With DFT-r2SCAN, we obtain for Ca3Pd7Zn2 (R-3m) a plasma frequency of 3.41 eV, a rms Fermi velocity of 4.88 ×10⁵ m/s, a resistivity times mean free path of 21.6 ×10⁻¹⁶ Ω m², a lowest plasma frequency of 3.37 eV, a highest plasma frequency of 3.43 eV and a resistivity times mean free path along best axis of 21.3 ×10⁻¹⁶ Ω m².

With r2SCAN+rVV10, we obtain for cadmium hypophosphite (Cd(H₂PO₂)₂) (C2/c) an energy above hull of 50 meV/atom, a cohesive energy of 3.85 eV/atom and a density of 3.13 g/cm³.

With DFT-r2SCAN, we obtain for Fe₄Rh₂Pd₂Pt (C2/m) a states at Fermi level with spin-orbit coupling of 0.59 per eV per atom.

Calculations on La₃OsO₇ (Cmcm) with DFT-r2SCAN yield a largest spin moment within a sphere of 1.31 μB and a best other order less best altermagnet of -2.4 meV per magnetic atom. In the lab, it shows an ordered moment of 1.7 μB (orthorhombic ordered defect-fluorite variant, for Os, neutron powder diffraction).

Calculations on rubidium cadmium bromide (RbCdBr₃) (Pnma) with r2SCAN+rVV10 yield a bulk over shear modulus of 2.07, a longitudinal sound speed of 2.79 km/s, a transverse sound speed of 1.51 km/s, a mean sound speed of 1.69 km/s, a Debye temperature of 160 K and a minimum lattice thermal conductivity of 0.33 W/(m K).

With r2SCAN+rVV10, we obtain for C₁₂H₁₈CdN₁₀O₁₀P₂ (P-1) an electrons per atom (filled shells, O 2p) of 5.1, a band centre from the valence band top (filled shells, O 2p) of -2.90 eV, an electrons per atom (filled shells, N 2p) of 3.4, a band centre from the valence band top (filled shells, N 2p) of -4.00 eV, an electrons per atom (filled shells, H 1s) of 0.5 and a band centre from the valence band top (filled shells, H 1s) of -6.24 eV.

Calculations on CrVMo2O6 (R3) with r2SCAN+U yield a gap slope with pressure of 0.2 meV/GPa, a calculated gap slope with log volume of -0.04 eV, a calculated least direct gap slope with log volume of 0.01 eV, a log moment slope with log volume of 0.36 and a hydrostatic bulk modulus of 209 GPa.

Calculations on Ag2AuSiTe4 (I-42m) with r2SCAN+rVV10 yield a nearest neighbours (Si–Te) of 2.54 Å, a nearest neighbours (Au–Te) of 2.72 Å and a nearest neighbours (Ag–Te) of 2.73 Å.

Calculations on K₂GeSe₂S (P-1) with r2SCAN+rVV10 yield a hole mass (at 8° from a) of 2.5 m_e, a hole mass (at 7° from the normal to the ab plane) of 5.1 m_e and a hole mass (at 8° from the normal to the ac plane) of 8.5 m_e.

Calculations on Ti₂NbC (C2/m) with DFT-r2SCAN yield an elastic constant (C44) of 24.3 GPa, an elastic constant (C55) of 19.4 GPa, an elastic constant (C66) of 103 GPa, an elastic constant (C15) of -0.7 GPa, an elastic constant (C25) of -7.8 GPa and an elastic constant (C35) of 3.4 GPa.

Calculations on YHIBr (R3m) with r2SCAN+rVV10 yield a mean Bader charge (Y) of 1.97 e, a mean Bader charge (H) of -0.65 e, a mean Bader charge (I) of -0.61 e and a mean Bader charge (Br) of -0.70 e.

Calculations on Y₄RhSe₃ (Cmmm) with DFT-r2SCAN yield a nearest neighbours (Y–Rh) of 2.75 Å and a nearest neighbours (Y–Se) of 2.89 Å.

Calculations on C₆H₄Cl₂CoN₂ (Pnma) with r2SCAN+rVV10 yield an electron density of states mass of 11 m_e, an effective density of conduction states at 300 K of 9.5e+20 per cm³, a distance to the next conduction band of its spin of 0.00 eV, a distance to the conduction bottom of the other spin of 0.53 eV, a hole mass of 14 m_e and a hole density of states mass of 10 m_e.

With DFT-r2SCAN, we obtain for SrAg₂InF₈ (P-1) an other spins edge below the valence band top of 0.52 eV and an other spins edge above the conduction band bottom of 2.64 eV.

With DFT-r2SCAN, we obtain for LaCu₂Zn (R3m) a width of hyperbolic range of 0.00 eV and a mean interband ε2 from 800 to 2500 nm of 37.

Calculations on K₃Cu₂ZnF₉ (C2) with r2SCAN+U yield a quadrupole coupling size (Zn) of 2.14 MHz and a highest NQR line (Zn) of 0.565 MHz.

With DFT-r2SCAN, we obtain for AcAuZn (P63/mmc) a volume of 25.4 Å³ per atom.

Calculations on Pd₄Pt₅Cu₂ (C2/m) with DFT-r2SCAN yield a calculated band gap of 0.00 eV.

With DFT-r2SCAN, we obtain for Cs₂Ba₂NpO₆ (C2/m) a net magnetic moment of 0.09 μB per atom.

With DFT-r2SCAN, we obtain for TiNbPd (P-3m1) a volume of 16.1 Å³ per atom.

Calculations on Nb₄Cr₂Si₅ (Ibam) with DFT-r2SCAN yield a bulk modulus of 173 GPa.

With r2SCAN+rVV10, we obtain for K2YUTe4 (P2/m) a nearest neighbours (Y–Te) of 3.11 Å, a nearest neighbours (U–Te) of 3.17 Å and a nearest neighbours (K–Te) of 3.46 Å.

Calculations on CsMgSbTe₃ (P2₁/m) with r2SCAN+rVV10 yield a volume of 39.0 Å³ per atom.

With DFT-r2SCAN, we obtain for AgBi₂ScS₅ (Cmc2₁) an electron density of states mass of 0.35 m_e, an effective density of conduction states at 300 K of 5.1e+18 per cm³, a distance to the next conduction band of 0.34 eV, a hole mass of 1.9 m_e, a hole density of states mass of 2.2 m_e and an effective density of valence states at 300 K of 8.1e+19 per cm³.

Calculations on CdZn7Se8 (F-43m) with DFT-r2SCAN yield a field gradient Vzz (Cd) of 0.00 ×10²¹ V/m².

With DFT-r2SCAN, we obtain for Co3Ge7 (Im-3m) an interband ε2 (3 eV) of 24 and an interband ε2 (5 eV) of 16.

With DFT-r2SCAN, we obtain for SrInF₅ (C2/c) an elastic constant (C44) of 27.1 GPa, an elastic constant (C55) of 47.3 GPa, an elastic constant (C66) of 11.2 GPa, an elastic constant (C15) of 49.6 GPa, an elastic constant (C25) of -18.1 GPa and an elastic constant (C35) of -20.0 GPa.

With DFT-r2SCAN, we obtain for SrCoOSe (P6₃mc) an electron mass (in the ab plane) of 4.3 m_e and an electron mass (along c) of 10 m_e.

Calculations on KBeTiTe₃ (P2₁/m) with r2SCAN+rVV10 yield a nearest neighbours (Be–Te) of 2.42 Å, a nearest neighbours (Ti–Te) of 2.74 Å and a nearest neighbours (K–Te) of 3.49 Å.

With r2SCAN+rVV10, we obtain for Cr2Te2Se (R-3m) a calculated least direct gap of 1.13 eV and a calculated band gap with spin-orbit coupling of 0.26 eV.

With r2SCAN+rVV10, we obtain for SrLa₄Sb₅ (Immm) a nearest neighbours (La–Sb) of 3.21 Å and a nearest neighbours (Sr–Sb) of 3.28 Å.

Calculations on CaLaGa (P6₃/mmc) with DFT-r2SCAN yield a bulk modulus of 42 GPa.